First-principles data

Crystal  System  Method  Volume [Å³ per atom]  expt.
cuprostibite (dicopper antimonide)  -1.5% uniaxial deformation along [110]  DFT (PBEsol)  15.7  unstrained Cu2Sb (P4/nmm): volume = 16.28 Å³/atom (diffraction)